formula, space group, case, theory, average volume per atom [Å³/atom], experiment
Ba2SnS3, "P-3m1, trigonal", -, DFT (PBEsol), 29.2, -
Ba2CuO2F, "R-3m, rhombohedral", +2% biaxial strain parallel to (0001), DFT (PBEsol), 21.2, -
TaV5, Cmmm, -, DFT (PBEsol), 13.8, -
B19 TiAu, -, -, PET-OMat-S (machine-learned potential), 17.1, TiAu (Pm-3m): volume = 17.23 Å³/atom (diffraction)